Calculated properties

| Crystal | Space group | Case | Theory | Remark | Result | experiment |
|---|---|---|---|---|---|---|
| beta-tin silicon | - | - | DFT (PBE) | - | near-Fermi-level density of states (DOS, window half-width ≈ 0.4 eV) 0.380 states/eV per atom | - |
| ordered Hf₀.₅Zr₀.₅C | P4/mmm | - | rev-vdW-DF2 | - | near-Fermi-level density of states (DOS, window half-width ≈ 0.4 eV) 0.147 states/eV per atom | - |
| bcc tantalum | - | - | DFT (PBE) | - | near-Fermi-level density of states (DOS, window half-width ≈ 0.4 eV) 1.324 states/eV per atom | - |
| Bi1 La1 Sr1 | Imm2 | - | DFT (r2SCAN) | - | near-Fermi-level density of states (DOS, window half-width ≈ 0.4 eV) 1.000 states/eV per atom; energy of mixing ΔE_mix (reference states: Sr₂Bi and La₂Bi, both in space group I4/mmm) 112.4 meV atom⁻¹ | - |
| Al6 Hf1 Nb1 | Cmmm | - | DFT (PBEsol) | - | near-Fermi-level density of states (DOS, window half-width ≈ 0.4 eV) 0.273 states/eV per atom; energy of mixing ΔE_mix (reference states: HfAl₃ and NbAl₃, both in space group I4/mmm) 8.486 meV atom⁻¹ | - |
| AlB2-type yttrium diboride | - | - | DFT (PBE) | - | near-Fermi-level density of states (DOS, window half-width ≈ 0.4 eV) 0.329 states/eV per atom | - |
| Al5 W1 | P6₃22 | - | WC | - | near-Fermi-level density of states (DOS, window half-width ≈ 0.4 eV) 0.187 states/eV per atom | - |
| In1 W3 | Fm3̄m | - | DFT (PBE) | - | near-Fermi-level density of states (DOS, window half-width ≈ 0.4 eV) 0.805 states/eV per atom | - |
| body-centered tetragonal indium | - | - | RPBE | - | near-Fermi-level density of states (DOS, window half-width ≈ 0.4 eV) 0.436 states/eV per atom | - |
| Tl1 Y1 | R3̄m | - | DFT (PBEsol) | - | near-Fermi-level density of states (DOS, window half-width ≈ 0.4 eV) 0.668 states/eV per atom; VRH shear modulus G 21.90 GPa; E_VRH 59.00 GPa; C11 106.7 GPa; C12 49.50 GPa; C13 37.59 GPa | - |
| ordered Hf₀.₇₅Ti₀.₂₅H₂ | I4/mmm | - | TPSS | - | near-Fermi-level density of states (DOS, window half-width ≈ 0.4 eV) 0.249 states/eV per atom | - |
| Nb3 V1 | Fm3̄m | - | DFT (PBEsol) | - | near-Fermi-level density of states (DOS, window half-width ≈ 0.4 eV) 1.434 states/eV per atom; largest normal-mode wavenumber at the simulation cell's Brillouin-zone center 233.3 cm-1; mixing enthalpy (reference states: V and Nb, both in space group Im3̄m) 53.76 meV atom⁻¹ | - |
| face-centered cubic strontium | - | - | r2SCAN+rVV10 | doubtful: the average over energy may be far from the value at the Fermi level itself, and can even change the other way | near-Fermi-level density of states (DOS, window half-width ≈ 0.4 eV) 1.152 states/eV per atom | - |
| Li | Im-3m | started as bcc | WC | - | near-Fermi-level density of states (DOS, window half-width ≈ 0.4 eV) 0.479 states/eV per atom; Drude plasma energy ħω_p averaged over directions 6.730 eV; ρ × λ (directional average) 9.429 10⁻¹⁶ Ω m² | plasma energy 6.4 eV (by fitting optical data) |
| Li3Ag | Pm-3m | - | DFT (PBE) | - | near-Fermi-level density of states (DOS, window half-width ≈ 0.4 eV) 0.396 states/eV per atom | - |
| C4 Hf3 Nb1 | Pm3̄m | - | DFT (LDA) | - | near-Fermi-level density of states (DOS, window half-width ≈ 0.4 eV) 0.215 states/eV per atom; VRH shear modulus G 212.0 GPa; E_VRH 509.7 GPa; largest normal-mode wavenumber at the simulation cell's Brillouin-zone center 605.0 cm-1; ν (Hill average) 0.202; speed of sound (longitudinal, polycrystalline) 6.868 km/s | - |
| AlB2-type VB2 | P6/mmm | - | DFT (LDA) | - | near-Fermi-level density of states (DOS, window half-width ≈ 0.4 eV) 0.377 states/eV per atom | - |
| Ag1 Mg2 Rh1 | Fm3̄m | - | DFT (LDA) | - | near-Fermi-level density of states (DOS, window half-width ≈ 0.4 eV) 0.370 states/eV per atom; largest normal-mode wavenumber at the simulation cell's Brillouin-zone center 301.3 cm-1; energy of mixing ΔE_mix (reference states: MgRh and MgAg, both in space group Pm3̄m) -27.03 meV atom⁻¹ | - |
| ordered Hf₀.₂₅Ti₀.₇₅C | Pm3̄m | - | DFT (PBE) | - | near-Fermi-level density of states (DOS, window half-width ≈ 0.4 eV) 0.165 states/eV per atom; energy of mixing ΔE_mix (reference states: TiC and HfC, both in space group Fm3̄m) 53.36 meV atom⁻¹ | - |
| Pb1 Sr1 | P4/mmm | - | DFT (PBE) | - | near-Fermi-level density of states (DOS, window half-width ≈ 0.4 eV) 0.488 states/eV per atom | - |
| TiSi₂ (titanium disilicide) | I4/mcm | - | DFT (r2SCAN) | - | near-Fermi-level density of states (DOS, window half-width ≈ 0.4 eV) 0.820 states/eV per atom | - |
| B2 OsAl | - | - | DFT (PBEsol) | - | near-Fermi-level density of states (DOS, window half-width ≈ 0.4 eV) 0.646 states/eV per atom; VRH shear modulus G 130.0 GPa; E_VRH 333.6 GPa; C11 378.4 GPa; C12 194.7 GPa; C44 164.1 GPa | - |
| Pb (lead) | Fm3̄m | - | DFT (r2SCAN) | doubtful | near-Fermi-level density of states (DOS, window half-width ≈ 0.4 eV) 0.532 states/eV per atom | - |
| Be2 Cu3 Zn1 | P3̄m1 | - | DFT (LDA) | - | near-Fermi-level density of states (DOS, window half-width ≈ 0.4 eV) 0.229 states/eV per atom; energy of mixing ΔE_mix (reference states: BeCu and ZnCu, both in space group Pm3̄m) 47.37 meV atom⁻¹ | - |
| Al2 Co1 Ni1 | P4/mmm | - | DFT (PBE) | - | near-Fermi-level density of states (DOS, window half-width ≈ 0.4 eV) 0.466 states/eV per atom; spin polarisation near the Fermi level 2.27 %; largest single-site spin moment (m_max) 0.638 μ_B | - |
| Al (aluminum) | Fmmm | - | WC | - | near-Fermi-level density of states (DOS, window half-width ≈ 0.4 eV) 0.386 states/eV per atom | - |
| Pd3Rh | Pm-3m | - | DFT (r2SCAN) | - | near-Fermi-level density of states (DOS, window half-width ≈ 0.4 eV) 1.590 states/eV per atom | - |
| Ag1 Pb3 | Pm3̄m | - | TPSS | - | near-Fermi-level density of states (DOS, window half-width ≈ 0.4 eV) 0.423 states/eV per atom; largest normal-mode wavenumber at the simulation cell's Brillouin-zone center 89.02 cm-1 | - |
| fluorite-type NbH2 | Fm-3m | - | DFT (LDA) | - | near-Fermi-level density of states (DOS, window half-width ≈ 0.4 eV) 0.337 states/eV per atom | - |
| Ca1 Li1 | P4/mmm | - | DFT (PBE) | - | near-Fermi-level density of states (DOS, window half-width ≈ 0.4 eV) 0.932 states/eV per atom | - |
| Cu3Au-type Pt₃Cd | - | - | LAK | - | near-Fermi-level density of states (DOS, window half-width ≈ 0.4 eV) 0.764 states/eV per atom | - |
| Ag3 Fe1 | Pm3̄m | - | AM05 | not the ground state | near-Fermi-level density of states (DOS, window half-width ≈ 0.4 eV) 1.273 states/eV per atom; spin polarisation near the Fermi level -79.02 %; largest single-site spin moment (m_max) 3.088 μ_B | - |